Simulation summary

| formula | symmetry | functional | average volume per atom [Å3/atom] | measured |
|---|---|---|---|---|
| 4H-germanium | P6$_{3}$/mmc, #194 | PBEsol | 22.8 | Ge (Fd-3m): volume 22.64 Å³/atom (298 K, diffraction) |
| orthorhombic AlB$_{3}$P$_{3}$Sb | Amm2, #38 | PBE | 15.2 | - |